DFT results

LDA (VWN) predicts that VTiC₂ (R3̄m, #166) (+1.12% shear strain between [1-100] and [0001]) has an electronic DOS in a window of about ±0.2 eV centered on the Fermi energy of 0.421 states/eV per atom and a Fermi velocity averaged over the Fermi surface of 4.023 10⁵ m/s.

PET-OMat-S (machine-learned potential) gives SbGaAl₂N₄ (P3m1, #156) a wavenumber of the lowest-lying optical phonon at the Brillouin zone centre (negative if imaginary) of 53.23 cm⁻¹.

LDA gives ordered In₀.₅Ga₁.₅O₃ (R3, #146) an electron effective mass of 0.22 m_0.

rigid-ion Morse (force field) gives ZrGeSi₂O₈ (P2/m, #10) (-1% biaxial strain in the (100) plane) a V/N of 9.6 Å^3/atom.

MACE-MPA-0 (machine-learned potential) predicts that TaBiPb₂O₆ (Amm2, #38) (+1% biaxial strain in the (001) plane) has a V/N of 17.6 Å^3/atom.

PBEsol gives Sn₂CuAuNi₄ (R3̄m, #166) (+4.5% biaxial strain in the (0001) plane) a V/N of 14.4 Å^3/atom.

rev-vdW-DF2 predicts that AlBN₂ (C2/m, #12) (at 3 GPa) has a maximum distance from N to its first-shell neighbors of 1.547 Å and a relative volume variation of -8.204 %.

SCAN predicts that ordered Sr₀.₅Ca₀.₅RuO₃ (I4̄2m, #121) (remark: doubtful: it includes the strain energy of another functional's geometry) has a ΔEf of -2.02 eV/atom.

PET-OMat-S (machine-learned potential) predicts that TiNi₂MnO₆ (R3, #146) has a wavenumber of the lowest-lying optical phonon at the Brillouin zone centre (negative if imaginary) of 180.7 cm⁻¹.

rVV10 predicts that GeGa₂Te₄ (R3̄m, #166) (on the lattice of GeSb2Te4) has a wavenumber of the lowest-lying optical phonon at the Brillouin zone centre (negative if imaginary) of -77.34 cm⁻¹.

PBE+D3(BJ) predicts that hexagonal Na3Sb (P63/mmc) has a directional harmonic mean hole mass ⟨1/mh*⟩⁻¹ of 0.158 m_0.

PET-OMat-S (machine-learned potential) predicts that HfSi₄C₅ (P3m1, #156) has a V/N of 11.6 Å^3/atom.

PBEsol predicts that Pd₃Ca₂Ba₂HgO₈ (P4/mmm, #123) has a theoretical density of 6.617 g/cm^3, an average nearest-neighbour interatomic distance of 2.158 Å, a lattice parameter along the a axis of 3.966 Å, a c-axis lattice parameter of 16.00 Å and an average distance from the Pd site to its 4 nearest neighbors of 1.998 Å.

r2SCAN gives NbCrO₄ (I4̄m2, #119) (remark: doubtful) a computed VBM–CBM gap of 0.46 eV. Measurements on NbCrO4 (alloy, P42/mnm) find a band gap of 2.39 eV (UV-vis diffuse reflectance).

PBEsol gives ordered Cd₀.₅Zn₀.₅Se (P3m1, #156) (remark: doubtful) a total (electronic + ionic) dielectric constant of 11.1.

EAM (force field) gives PtAgCuAl (Pmmm) (remark: doubtful: it relaxed to a cell whose proportions differ from the given one's by over 8%; without LO-TO splitting) a highest Γ-point phonon frequency of 296 cm⁻¹.